DFT results

| compound | space group | system | measured | method | remark | result |
|---|---|---|---|---|---|---|
| CoCuAl2 | P4/mmm | - | - | DFT (PBE) | - | cell length a 2.887 Å; lattice parameter c 5.996 Å |
| KAlMo2O8 (10-10) surface | P-3m1, #164 | thickness t = 4.9 Å | - | HSE06@PBE | - | computed minimum vertical band gap 2.119 eV |
| rock-salt HfC (001) surface | Fm-3m, #225 | thickness t = 18.4 Å | HfC (Fm-3m): work function = 4.63 eV | DFT (PBEsol) | - | work function φ 4.20 eV |
| ordered CdS0.25Se0.75 | P3m1, #156 | Bi_Se defect (site 2 of 3), 1 out of 12 | - | r2SCAN meta-GGA | - | substitution energy E_sub 2.70 eV |
| HfWO5 | Pmc2_1, #26 | P_O defect (site 1 of 5), dopant: P, 10% | - | DFT (PBEsol) | - | net spin magnetisation per cell 1 Bohr magnetons; maximum local spin moment 0.371 Bohr magnetons |
| ordered Hf0.5Ti0.5NF | Pm, #6 | H_F defect (next to 2 Hf and 1 Ti), 1 out of 8 | - | HSE06 hybrid DFT | - | computed widest DOS gap near the Fermi level E_F 3.095 eV; computed energy gap between occupied and unoccupied states 3.095 eV |
| Y3Au2 | - | (100) film, about 8 Å thick | - | r2SCAN meta-GGA | - | electronic density of states near the Fermi level (within about 0.2 eV) 1.127 states/eV per atom |
| Ge3C | P-6m2, #187 | - | - | PET-OMat-S (machine-learned potential) | - | mean atomic volume 18.1 Å3/atom |
| tetragonal GeO2 (100) surface | - | thickness t = 11.2 Å | bulk GeO2 (rutile, P42/mnm): band gap = 4.68 eV (10 K, optical absorption) | HSE06 hybrid DFT | - | computed bandgap 3.55 eV |
| AlGaPAs | Pmc21 | (010) surface, 20.4 Å film | - | HSE06@PBE | - | computed minimum vertical band gap 1.949 eV |
| TiVCo2Si2 (100) surface | Pmn2_1, #31 | thickness t = 3.6 Å | - | r2SCAN meta-GGA | doubtful: it includes the strain energy of another functional's geometry | surface energy per unit area 2.68 J/m2 |
| Ca2SnP2Cl2 | Pm | Si substituting for P (site 2 of 4), 12.5% Si | - | PBEsol+D3(BJ) | doubtful | net spin magnetisation per cell 0.333 Bohr magnetons; maximum local spin moment 0.065 Bohr magnetons |
| HfZr3CN3 | Pmmm, #47 | W_Hf defect, 1 out of 4 | - | r2SCAN meta-GGA | - | electronic density of states near the Fermi level (within about 0.4 eV) 0.267 states/eV per atom |
| t-Te (0001) surface | - | thickness t = 4.0 Å | - | DFT (PBE) | - | average nearest-neighbour interatomic distance 2.600 Å; distance between the top and bottom atomic planes of the slab 1.394 Å; shortest interatomic contact 2.600 Å |
| GaAl2P2As (010) surface | Imm2, #44 | thickness t = 11.7 Å | - | r2SCAN meta-GGA | - | ionization potential 5.56 eV |
| ordered Ge0.5Si0.5CrSe3 | R3, #146 | sheet, 2-layer-thick film | - | rVV10 | - | ionization potential 5.67 eV |
| rock-salt CdS | - | - | CdS (F-43m): volume = 24.81 Å³/atom (diffraction) | DFT-LDA | - | mean atomic volume 19.1 Å3/atom |
| Sc2GaAl3N6 | Cm, #8 | - | - | DFT (PBEsol) | - | effective mass of electrons 0.77 m_0 |
| LiZnP | - | (110) film, ≈14-Å-thick layer | - | r2SCAN meta-GGA | - | computed minimum vertical band gap 1.774 eV |
| V2MnCoSb2 | R3m, #160 | - | - | DFT-LDA | doubtful: it includes the strain energy of another functional's geometry | E_f -0.13 eV per atom |
| ordered Zr0.5Ti0.5C (010) surface | Pmmn, #59 | thickness t = 9.1 Å | - | DFT (PBEsol) | doubtful: it includes the strain energy of another functional's geometry | surface energy per unit area 1.77 J/m2 |
| ZrNbN2 (11-20) surface | P-6m2, #187 | thickness t = 7.7 Å | - | r2SCAN meta-GGA | - | work function φ 3.90 eV |
| ordered AgIn0.5Al0.5Se2 (100) surface | I-4, #82 | thickness t = 9.0 Å | - | DFT (PBEsol) | - | surface energy per unit area 0.61 J/m2 |
| K2GeF6 | P-3, #147 | neutral F_i defect, 27-atom supercell | - | HSE03 | - | computed widest DOS gap near the Fermi level E_F 4.224 eV; computed energy gap between occupied and unoccupied states 3.988 eV; net spin magnetisation per cell 1 Bohr magnetons; maximum local spin moment 0.685 Bohr magnetons |
| NaFeF3 | Cmcm, #63 | - | - | DFT (PBE) | - | computed bandgap 0.18 eV |
| LiCoF4 | P21/c | - | ordered moment = 3.62 μB (for Co, at 2 K, by neutron diffraction, on a powder) | DFT (PBE) | not the ground state | maximum local spin moment 2.941 Bohr magnetons |
| beta-Sn | - | Al_Sn defect, dopant: Al, 12.5% | - | DFT (PBE) | - | cell length a 5.860 Å; lattice parameter c 3.164 Å; mean distance between the dopant and its 6 nearest neighbours 2.966 Å; lattice volume change on a per-atom basis -4.334 % |
| CdI2-type PtSe2 | - | sheet, 5-layer-thick film | - | PBE+D3(BJ) | - | cleaving energy 0.74 J/m2 |
| MgCd2ZnSe4 | I-4 | neutral Cd vacancy (site 2 of 2), 32-atom cell, from the pure elements | - | DFT (PBE) | - | formation enthalpy 3.43 eV |
| FeB-type ZrSi (001) surface | - | thickness t = 7.9 Å | - | MACE-MPA-0 (machine-learned potential) | - | surface energy per unit area 2.21 J/m2 |
| BaSrF4 | R-3m | (11-20) surface, 6.5 Å film | - | DFT (PBE) | - | average nearest-neighbour interatomic distance 2.517 Å; distance between the top and bottom atomic planes of the slab 4.314 Å; shortest interatomic contact 2.435 Å |
| GaAl5Sb6 | P3m1, #156 | Si_Al defect (site 1 of 5), 1 out of 15 | - | PET-OMAD-S+D3(BJ) (machine-learned potential) | - | substitution energy E_sub 0.68 eV |